Computed values

Formula; Symmetry; System; measured; Functional; Result
(10-12) FeZrI6 surface; P-31c; -; -; r2SCAN+rVV10; surface formation energy 0.25 J m-2
(211) Ta4ZnB surface; P4/mcc; -; -; r2SCAN; surface formation energy 2.95 J m-2
MgTa2Ru3; P-3m1; -; -; r2SCAN; "mass density 12.50 g/cm³; energy relative to competing phases -60 meV atom⁻¹; cohesive energy (E_coh) 6.60 eV per atom; total DOS at the Fermi energy 0.12 per eV per atom"
LuTa3O9; P2_1/m; -; -; HSE06; calculated E_g 4.97 eV
beta′-NbRu; -; -; volume 15.21 Å³/atom (diffraction); r2SCAN; average volume per atom 15.8 A^3/atom
Ba8Zr7TaO24; Pm-3m; -; -; r2SCAN0; "mass density 6.59 g/cm³; energy relative to competing phases 18 meV atom⁻¹"
(311) spinel ZnAl2S4 surface; -; -; -; r2SCAN+rVV10; surface formation energy 0.86 J m-2
(0001) Bi2TeS2 surface; R3m; -; -; r2SCAN+rVV10; surface formation energy 0.18 J m-2
Ca3GeN3; R-3; -; -; r2SCAN; "shear modulus of elasticity 56 GPa; modulus of elasticity in tension 137 GPa"
trirutile-type Bi2MgO6; -; -; -; r2SCAN+rVV10; magnetic moment per atom 0.00 μB per atom
Sc8N5; R-3m; (0001) surface; -; r2SCAN+rVV10; surface formation energy 1.63 J m-2
Sc2PTe; R-3m; -; -; r2SCAN+rVV10; magnetic moment per atom 0.00 μB per atom